First-principles data

compound & space group & system & lab value & method & remark & mean atomic volume [Å^3/atom] \\
\hline
Cu4ZnAl & C2/m & -0.75% biaxial strain in the (100) plane & - & r2SCAN & doubtful: it relaxed to a cell whose proportions differ from the given one's by over 8% & 12.2 \\
monoclinic Sc$_{4}$SbTe$_{4}$ & C2/m, monoclinic & -1% [001] uniaxial strain & - & r²SCAN+D3(BJ)-ATM & - & 27.4 \\
rhombohedral calcium aluminum zirconium oxide CaAl$_{2}$ZrO$_{6}$ & R3, rhombohedral & - & - & r2SCAN & - & 10.1 \\
Cd2SnS2Se & P3m1 & - & - & PET-OMat-S (machine-learned potential) & - & 23.2 \\
orthorhombic barium zinc oxide (BaZnO$_{2}$) & Cmcm, orthorhombic & - & BaZnO2 (P3121): volume 17.00 Å³/atom (diffraction) & SevenNet-0+D3(BJ) (machine-learned potential) & - & 15.8 \\
tetragonal beryllium monoxide (BeO) & P4$_{2}$/mnm, tetragonal & - & volume 6.97 Å³/atom (diffraction) & r2SCAN & - & 7.1 \\
rhombohedral platinum nickel silicide PtNi$_{2}$Si$_{4}$ & R-3m, rhombohedral & - & - & r²SCAN+rVV10 & - & 13.5 \\
monoclinic Cs$_{3}$Rb$_{3}$Cl$_{2}$Br$_{4}$ & C2, monoclinic & - & - & HSE12 & - & 43.8 \\
tetragonal intermetallic LaRhGa$_{5}$ & P4/mmm, tetragonal & - & - & PBEsol & - & 19.0 \\
monoclinic In$_{2}$Ga$_{2}$SSe$_{3}$ & Pm, monoclinic & biaxially strained by -3% in the (001) plane & - & rVV10 & - & 26.2 \\
rhombohedral scandium zinc aluminum oxide ScZn$_{3}$AlO$_{6}$ & R3m, rhombohedral & - & - & MACE-MPA-0 (machine-learned potential) & - & 11.6 \\
tetragonal LiAgB$_{2}$Se$_{4}$ & I-4, tetragonal & - & - & optB86b-vdW & - & 18.5 \\
triclinic NbS$_{2}$IBr & P-1, triclinic & - & - & vdW-DF3-opt2 & - & 26.3 \\
AgCuAl2 & Pmmm & - & - & GAM & - & 15.3 \\
Nb2Os & P-3m1 & - & - & LDA & - & 15.9 \\
Fe2CoGe & F-43m & - & - & AM05 & - & 11.1 \\
CoPdNi4 & Cmmm & - & - & PBEsol & - & 11.2 \\
L10 CoPd & - & - & - & MACE-MPA-0 (machine-learned potential) & - & 13.4 \\
orthorhombic titanium(IV) oxide (TiO$_{2}$) & Ibam, orthorhombic & - & TiO2 (P42/mnm): volume 10.39 Å³/atom (300 K, diffraction) & r2SCAN & - & 17.7 \\
SnGeSSe & Pmmn & at 1.5 GPa & - & PBEsol & - & 22.1 \\
monoclinic intermetallic NiCuAg$_{3}$ & Cm, monoclinic & under 16 GPa & - & MACE-MPA-0 (machine-learned potential) & - & 13.8 \\
MgTiIrRh & F-43m & - & - & HISS & - & 14.2 \\
PbO & P63mc & - & PbO (P4/nmm): volume 19.68 Å³/atom (77 K, diffraction) & r²SCAN+rVV10 & - & 20.9 \\
TaPt5 & Cmmm & at 8 GPa & - & PBEsol & - & 14.9 \\